Calculated properties

PBEsol gives titanium dioxide(B) a formation energy per atom of -3.15 eV/atom. When TiO2 (phase not stated) is measured, the formation enthalpy is -944.7 kJ/mol (298 K). LDA predicts that MgSn₃O₄ in I4mm, tetragonal (remark: doubtful: it includes the strain energy of another functional's geometry) has a formation energy per atom of -1.78 eV/atom. PET-OMat-S+D3(BJ) (machine-learned potential) gives a sheet of Sb2SeTe2 in R3m (1 layer) a formation energy per atom of -0.09 eV/atom. LDA gives Sc3GaO6 in R3 (remark: doubtful: it includes the strain energy of another functional's geometry) a formation energy per atom of -3.45 eV/atom. PBEsol gives β-silicon nitride in P6₃/m, hexagonal a formation energy per atom of -1.22 eV/atom. Measurements on Si3N4 (P63/m) find a formation enthalpy of -828 kJ/mol (powder, 298.15 K, fluorine combustion calorimetry). PET-OMAD-S (machine-learned potential) gives Hf₆TaWC₈ in I4/mmm, tetragonal a formation energy per atom of -0.85 eV/atom. MACE-MPA-0 (machine-learned potential) gives LaCoNi₄ in Cmmm, orthorhombic a formation energy per atom of -0.22 eV/atom. In the lab, LaCoNi4 (CaCu5 type, P6/mmm) shows a formation enthalpy of -147.3 kJ/mol (298 K). PBE+D3(BJ) predicts that Mn₂VSbTe₅ in P3m1, trigonal has a formation energy per atom of -0.14 eV/atom. PET-OMat-S (machine-learned potential) gives PtPdSi₂ in Pmn2₁, orthorhombic a formation energy per atom of -0.61 eV/atom. SevenNet-0 (machine-learned potential) gives SrCaMg₂O₈ in P1̄, triclinic a formation energy per atom of -1.75 eV/atom. PBE+D3(BJ) predicts that gallium(II) sulfide in R3̄m, rhombohedral has a formation energy per atom of -0.73 eV/atom. Experiment gives GaS (P63/mmc) a formation enthalpy of -210 kJ/mol (298 K). vdW-DF-cx gives CaH₂O₂ in P3̄m1, trigonal a formation energy per atom of -2.02 eV/atom. In experiments on it, the formation enthalpy is -986.59 kJ/mol (298 K). PBEsol gives Hf₃ZrSi₄S₄ in I4mm, tetragonal a formation energy per atom of -1.28 eV/atom. r²SCAN+rVV10 predicts that Mg₂CdZn₃S₃Se₃ in P31m, trigonal has a formation energy per atom of -1.06 eV/atom. r2SCAN predicts that ordered Mg₀.₇₅Cd₀.₂₅Cu₂ in P4̄m2, tetragonal has a formation energy per atom of -0.10 eV/atom. r²SCAN+rVV10 gives Sn₄Si₃GeO₁₆ in Immm, orthorhombic a formation energy per atom of -2.21 eV/atom.